DFT results

CsSiTe3 in Cc; r2SCAN+rVV10; net magnetization: 0.00 Bohr magnetons per atom
ilmenite CdTiO3 in R-3; DD-r2SCANH with spin-orbit coupling; computed bandgap energy: 5.22 eV [measured: CdTiO3 (R-3): band gap 4.0 eV (film, 151.04 nm, UV-Vis transmission)]
Li3SbS4 in Pmn2_1; r2SCAN+rVV10; enthalpy of formation: -0.99 eV per atom
CsCaCl3 in P6_3/mmc; r2SCAN+rVV10; enthalpy of formation: -2.66 eV per atom
NiAs-type CrSb; DFT (PBE); cell volume per atom: 20.3 A^3/atom [measured: volume 19.88 Å³/atom (diffraction)]
Li2MgHfO4 in P2/m; DFT (r2SCAN); density ρ: 5.85 g cm⁻³; decomposition energy (negative if stable): 63 meV atom⁻¹; atomization energy per atom: 5.76 eV per atom
Fe2Se3 in Cmc2_1; DFT (r2SCAN); enthalpy of formation: -0.30 eV per atom
Rb2Li2SiS4 in C222; DFT (PBE); enthalpy of formation: -1.23 eV per atom
AcNiO3 in Pm-3m, double counting: fixed, kelvin: 600; PBEsol+DMFT at 600 K with a fixed double counting, paramagnetic; charge gap of the paramagnetic DMFT solution: 0.0 eV; DMFT mass enhancement 1/Z: 2.4; DMFT-calculated electronic heat capacity coefficient per f.u.: 6.8 mJ/(mol K²); largest persistent on-site moment along one axis in the paramagnetic DMFT solution: 0.5 Bohr magnetons; largest instantaneous local magnetic moment along one axis from DMFT: 1.32 Bohr magnetons
H3Br4O2Cl in P1; DFT (r2SCAN) (remark: or more); m_h* along the heaviest direction: 50 m_e
HgTa2S6 in C2/m; DFT (r2SCAN); net magnetization: 0.00 Bohr magnetons per atom
CsTaO3 in C2/m; DFT (r2SCAN); net magnetization: 0.00 Bohr magnetons per atom
RbIBr2 in Pnma; r2SCAN+rVV10; modulus of elasticity in shear: 6 GPa; modulus of elasticity in tension: 16 GPa
LaRu2C2 in I4/mmm; DFT (r2SCAN); net magnetization: 0.00 Bohr magnetons per atom
NaTl2LuF6 in I4/m; DD-RSH-CAM with spin-orbit coupling; computed E_g^dir − E_g (DD-RSH-CAM): 0.00 eV
ScMn6GaPb5 in Pmm2; DFT (r2SCAN); cell volume per atom: 22.0 A^3/atom
CsFeF4 in P-62m; r2SCAN+U; maximum magnetic moment on an individual atom: 4.01 Bohr magnetons; magnetization: 0.00 T; energy gain of the FM state over the most stable alternative spin configuration: -73 meV per magnetic atom
FeGa2S4 in I-42m; r2SCAN+rVV10; net magnetization: 0.00 Bohr magnetons per atom
Cs2As2OF10 in P2_1/m; hybrid DFT (HSE06); computed bandgap energy: 6.85 eV
Al3H9S2O15 in R3m; r2SCAN+rVV10; enthalpy of formation: -1.82 eV per atom
LaYNiMnO6 in R3; DFT (r2SCAN); net magnetization: 0.50 Bohr magnetons per atom
OsReO6 in P4/mmm; DFT (r2SCAN); modulus of elasticity in shear: 133.7 GPa; modulus of elasticity in tension: 342 GPa
Ba2ZnF6 in I4/mmm; r2SCAN+rVV10; net magnetization: 0.00 Bohr magnetons per atom
TiS2 in P2_1/c; DFT (PBE); cell volume per atom: 18.1 A^3/atom [measured: TiS2 (C2/m): volume 39.12 Å³/atom (diffraction)]
wurtzite BeO in P63mc; hybrid DFT (HSE06); enthalpy of formation: -2.87 eV per atom [measured: formation enthalpy -610 kJ/mol, or -3.16 eV/atom (298 K)]
Ba2MnPoO6 in Fm-3m; DFT (r2SCAN); magnetization μ_0M (r2SCAN): 0.00 T
EuAuSb in P6_3/mmc; DFT (r2SCAN); density ρ: 9.68 g cm⁻³; decomposition energy (negative if stable): -75 meV atom⁻¹; atomization energy per atom: 3.71 eV per atom; total density of states (TDOS) at E_F: 0.13 per eV per atom
PaRhP in P6_3/mmc; r2SCAN+rVV10; net magnetization: 0.00 Bohr magnetons per atom
CuBS2 in Pna2_1; DFT (PBE); bulk modulus B_0: 112 GPa
Cs2Ta2VO8 in P4bm; r2SCAN+U; cell volume per atom: 15.5 A^3/atom
SiO2 in I-4m2; DFT (r2SCAN); density ρ: 1.59 g cm⁻³; decomposition energy (negative if stable): 45 meV atom⁻¹; atomization energy per atom: 6.43 eV per atom [measured: SiO2 (hexagonal quartz-like): density 2.65 g/cm³; SiO2 (phase not stated): cohesive energy 6.41 eV per atom]
Ba2AsCl in R-3m; DFT (r2SCAN); net magnetization: 0.00 Bohr magnetons per atom